Simulation summary

We ran GGA-PBEsol on aluminium arsenate (AlAsO₄) in I4̄ (remark: without LO-TO splitting) and found that its ω_max(Γ) is 949 cm⁻¹.
When TiW2NbC4 in Pmm2 is calculated with GGA-PBE, the ΔE_f is -0.16 eV/atom.
We ran r²SCAN on Pt₂W in Immm (remark: without LO-TO splitting) and found that its ω_max(Γ) is 188 cm⁻¹.
When Hf₂O₉Sr₃Zr in P4/mmm ((001) biaxial strain, ε_∥ = +3%, ε_⊥ = 0) is calculated with GGA-PBEsol, the electron band mass is 0.53 m0.
We ran SevenNet-0 (machine-learned potential) on S₈Ti₅ in C2/m (+2.4% (001) biaxial strain) and found that its volume per atom is 18.8 A^3/atom.
We ran PBE+U on Ni₃O₇Sb₂ in Cmc2₁ and found that its lattice parameter a is 18.79 angstrom, its b-axis length is 5.386 angstrom and its lattice constant c is 5.586 angstrom.
In the lab, CuAl2 (I4/mcm) shows a volume of 14.96 Å³/atom (diffraction). When fluorite-type CuAl2 in Fm-3m is calculated with PET-MAD-S 1.6 (machine-learned potential), the volume per atom is 15.9 A^3/atom.
When a nanosheet of ordered ZrS₀.₅Se₁.₅ is calculated with LDA, the theoretical E_gap is 0.75 eV.
Experiment gives unstrained FeO3Sc (R3c) an ordered moment of 3.71 μB (for Fe, roughly, at 5 K). When FeO₃Sc in R32 (in the unit cell of FeGaO₃) is calculated with PBEsol+U, the maximum atom-resolved spin moment is 4.199 μ_B.
When fcc nickel (spin-restricted) is calculated with TPSS (remark: doubtful: it includes the strain energy of another functional's geometry), the relative energy E_rel (FM-initialized state taken as zero) is 63.81 meV per Ni atom.
When CoRh in R3̄m (uniaxial strain ∥ [112̄0]: +2%, transverse dimensions constant) is calculated with GGA-PBE, the net magnetic moment μ is 1.20 μB/atom.
We ran GGA-PBEsol on AlAs₃Ga₂ in Imm2 (+4.5% (001) biaxial strain) and found that its energy difference ΔE with respect to the unstrained lattice is 28.91 meV atom⁻¹ and its average in-plane stress (σ_xx + σ_yy)/2 (tensile > 0) is 4.266 GPa.
When Al₂Co₃GeO₈ in Imm2 (-0.75% [100] uniaxial strain) is calculated with GGA-PBEsol, the volume per atom is 9.5 A^3/atom.
We ran LDA on Cu2InGaSe4 in I-4 (+2% biaxial strain in the (001) plane) and found that its energy difference ΔE with respect to the unstrained lattice is 4.014 meV atom⁻¹ and its average in-plane stress (σ_xx + σ_yy)/2 (tensile > 0) is 1.407 GPa.
When Pb₃S₂Se₃Sn₂ in R3m (-3% (001) biaxial strain) is calculated with GGA-PBE, the theoretical minimum direct energy gap is 0.696 eV.
We ran PW91 on bismuth orthotantalate (BiTaO₄) in C2/c and found that its relative energy E_rel (reference: Cmmm structure) is -159.0 meV atom⁻¹.
We ran PBE+U on NiO₃Sc in Pnma and found that its ΔE_f is -2.24 eV/atom.
We ran GGA-PBEsol on FePd₂Pt in Fm3̄m (4 GPa) and found that its lattice parameter a is 6.083 angstrom, its density is 13.69 g/cc, its mean nearest-neighbour distance is 2.634 angstrom, its shortest Fe–neighbor distance in the first coordination shell is 2.634 angstrom, its longest Fe–X distance (X = first-shell neighbor) is 2.634 angstrom and its relative volume change is -1.835 %.
When ordered Ga₀.₇₅Al₀.₂₅Sb in Cm (+1.2% (001) biaxial strain) is calculated with PBEsol+D3(BJ), the volume per atom is 28.7 A^3/atom.
We ran GGA-PBEsol on CaMgTe2 in P3m1 (+3.6% biaxial strain in the (0001) plane) and found that its volume per atom is 38.6 A^3/atom.
We ran MACE-MPA-0 (machine-learned potential) on NbW₅ in Cmmm and found that its compression modulus is 334 GPa.
When IrCo3 in Pm-3m is calculated with AM05, the near-Fermi-level density of states (DOS, window half-width ≈ 0.2 eV) is 1.534 states/eV per atom, the degree of spin polarisation around E_F is -6.16 % and the maximum atom-resolved spin moment is 1.170 μ_B.
We ran LAK on ZrP2 in P6/mmm (remark: doubtful: it includes the strain energy of another functional's geometry) and found that its ΔE_f is -0.23 eV/atom.
When AlGaN₃Y in Imm2 (+0.8% (001) biaxial strain) is calculated with GGA-PBEsol, the lattice parameter a is 3.100 angstrom, the b-axis length is 4.623 angstrom, the lattice constant c is 9.205 angstrom, the density is 5.730 g/cc, the mean nearest-neighbour distance is 2.091 angstrom and the shortest Y–neighbor distance in the first coordination shell is 2.305 angstrom.